tetragonal ordered CdS0.75Se0.25 (I4/mmm) by PET-MAD-S 1.6 (machine-learned potential) -> formation energy -0.72 eV/atom
tetragonal RbAgCl2 (P4/nmm) by GGA-PBEsol -> formation energy -1.21 eV/atom
orthorhombic Li5NBr2 (Immm), at 4 GPa by r²SCAN (remark: without LO-TO splitting) -> highest optical phonon frequency at Γ 734 1/cm
tetragonal MgCl2 (magnesium chloride) (I-42d) by PET-MAD-S 1.6 (machine-learned potential) -> cell volume per atom 29.9 Å3/atom [experiment: MgCl2 (P-3m1): volume 22.68 Å³/atom (diffraction)]
monoclinic AlB3Sb3As (Pm) by HLE17 -> electronic DOS in a window of about ±0.2 eV centered on the Fermi energy 0.019 states/eV per atom
cubic Sr2Sn (Fm-3m) by PBE0 -> computed energy band gap 1.53 eV
chalcopyrite cadmium tin arsenide by HSE -> cell volume per atom 28.3 Å3/atom
orthorhombic CuInSiO4 (Imma) by GGA-PBEsol (remark: doubtful: the gap is so narrow that the bands may be inverted) -> effective mass of electrons 0.73 mₑ
AuAs (I4/mmm) by vdW-DF3-opt2 -> formation energy 0.11 eV/atom
orthorhombic Ba2Cd2Au4LiZn (C222) by r²SCAN (remark: doubtful) -> electronic DOS in a window of about ±0.2 eV centered on the Fermi energy 0.411 states/eV per atom
orthorhombic AgAuO2 (Pmmm) by GGA-PBEsol -> cell volume per atom 14.7 Å3/atom
trigonal Sn3SeS5 (P3m1) by SG4 -> effective mass of electrons 0.41 mₑ